Computed values

| Formula | Space group | System | Method | Remark | Result | experiment |
|---|---|---|---|---|---|---|
| trigonal GaNaS2 | P-3m1, no. 164 | - | DFT (PBEsol) | without LO-TO splitting | highest zone-center phonon frequency 314 cm-1 | - |
| Au2ScBO4 | I-4 | on the lattice of Ag2ScBO4 | optPBE-vdW | - | density of states within about 0.2 eV of the Fermi level 0.279 states/eV per atom | - |
| triclinic Hf2S4Br3Cl | P1, no. 1 | - | PET-MAD-S 1.6+D3(BJ) (machine-learned potential) | - | bulk modulus 23 GPa | - |
| tetragonal MgSc2CSn | P4/mmm, no. 123 | - | BEEF-vdW | - | density of states within about 0.2 eV of the Fermi level 0.150 states/eV per atom | - |
| tetragonal WO3 | P4/nmm, no. 129 | under biaxial strain of -1.2% in the (100) plane | r2SCAN meta-GGA | - | volume 13.7 Å³/atom | unstrained WO3 (P4/nmm): volume 13.83 Å³/atom (diffraction) |
| tetragonal AlAgSiSe4 | I-4, no. 82 | uniaxially strained by +2% along [001], zero transverse strain | HISS | - | calculated smallest direct gap 3.634 eV | - |
| orthorhombic Sc2Se3 | Pnma, no. 62 | - | SevenNet-l3i5 (machine-learned potential) | - | formation energy -1.59 eV/atom | - |
| tetragonal Al3Cu2Pd | P4/mmm, no. 123 | - | r2SCAN meta-GGA | - | volume 13.4 Å³/atom | - |
| Zr2TaNbO8F2 | P2 | +2.25% biaxial strain in the (001) plane, other dimensions held | r2SCAN meta-GGA | - | calculated smallest direct gap 3.673 eV | - |
| tetragonal Pd3YP | I4mm, no. 107 | - | mBEEF | - | volume 17.1 Å³/atom | - |
| tetragonal Ta2SrBaN2O4 | I4mm, no. 107 | - | AM05 | doubtful | mean electronic relative permittivity 5.835; long-wavelength refractive index (mean over directions) 2.416 | - |
| rhombohedral β-CuCNS | - | -1% uniaxial strain parallel to [11-20] | BLYP | - | volume 18.6 Å³/atom | unstrained CuCNS (Pbca): volume 16.53 Å³/atom (diffraction) |
| orthorhombic Fe2RuIrSr2Si4 | C222, no. 21 | - | PBEsol+DMFT | - | largest lasting moment of a d shell in the paramagnet 0.510 μB; largest instantaneous moment of a d shell 1.766 μB; mass enhancement of the quasiparticles 1.427 | - |
| NiRh3Si8 | Pm-3m | - | r2SCAN meta-GGA | - | calculated band gap 0.00 eV | - |
| cubic ZnPdPtZr | F-43m, no. 216 | - | r2SCAN meta-GGA | - | volume 16.4 Å³/atom | - |
| orthorhombic Pd2Nb | Immm, no. 71 | at 2 gigapascals | r2SCAN+SOC | - | volume 15.4 Å³/atom | - |
| TiTaCoAl5 | P4/mmm | - | AM05 | not the ground state | density of states within about 0.2 eV of the Fermi level 0.837 states/eV per atom; spin polarisation near the Fermi level -9.38 %; largest spin moment on one atom 1.205 μB | - |
| rhombohedral Sn2ZrS6 | R-3, no. 148 | - | rVV10 | doubtful: the gap is so narrow that the bands may be inverted | hole mass (harmonic mean over directions) 0.482 m_e | - |
| orthorhombic NbTa2AsP2 | Amm2, no. 38 | -3% uniaxial strain parallel to [001] | HSE06 hybrid DFT | - | lowest optical phonon at the zone centre (negative if imaginary) 144.1 cm⁻¹ | - |
| monoclinic Au2Rb6IBr3 | C2, no. 5 | constrained to the Cs6Au2IBr3 lattice | HSE06 hybrid DFT | - | calculated band gap 3.69 eV | - |
| wurtz-stannite AgCd2GaSe4 | Pmn21 | - | HSE06 hybrid DFT | - | volume 27.1 Å³/atom | - |
| tetragonal Au2Ta3 | I4/mmm, no. 139 | - | HSE06 hybrid DFT | - | density of states within about 0.2 eV of the Fermi level 0.472 states/eV per atom | - |
| Ca2AuCuP2 | P-6m2 | +1% biaxial strain in the (10-10) plane, other dimensions held | r2SCAN meta-GGA | - | mean distance to the nearest neighbour 2.633 Å; shortest distance from P to its first shell of neighbours 2.397 Å; longest distance from P to its first shell of neighbours 2.414 Å | - |
| orthorhombic HgCd2Mg2Se5 | Imm2, no. 44 | - | HSE06 hybrid DFT | - | formation energy -0.93 eV/atom | - |
| tetragonal GaTlLi2Te4 | I-4, no. 82 | - | vdW-DF3-opt1 | - | calculated smallest direct gap 1.012 eV | - |
| orthorhombic Ta2AlScO8 | Cmmm, no. 65 | - | rSCAN | doubtful: it includes the strain energy of another functional's geometry | formation energy -3.30 eV/atom | - |
| IrPd | P4/mmm | - | DFT (PBEsol) | - | bulk modulus 293 GPa | - |
| tetragonal AuVHf2 | P4/mmm, no. 123 | - | LDA (VWN) | doubtful: the average over energy may be far from the value at the Fermi level itself, and can even change the other way | density of states within about 0.2 eV of the Fermi level 1.111 states/eV per atom | - |
| tetragonal Rh6ZrHf | P4/mmm, no. 123 | constrained to the HfNbRh6 lattice | DFT (PBEsol) | - | phonon-limited resistivity at 300 K 10.4 μΩ cm | - |
| monoclinic Ti3S3Se2Te | Cm, no. 8 | - | r2SCAN+D3(BJ) | - | density of states within about 0.4 eV of the Fermi level 0.338 states/eV per atom; highest zone-centre vibration of the computed cell 373.4 cm⁻¹ | - |
| tetragonal In2ScYN4 | I-4m2, no. 119 | under biaxial strain of +1.5% in the (001) plane | PBEsol on HSE06 bands + spin-orbit coupling | doubtful | hole mobility at 300 K (mean over directions) 42.27 cm²/(V s) | - |
| monoclinic Lu2Ac2Te5S | Cm, no. 8 | under biaxial strain of -0.8% in the (010) plane | DFT (PBEsol) | - | energy relative to the unstrained cell 1.265 meV/atom; mean in-plane stress, positive in tension -0.811 GPa | - |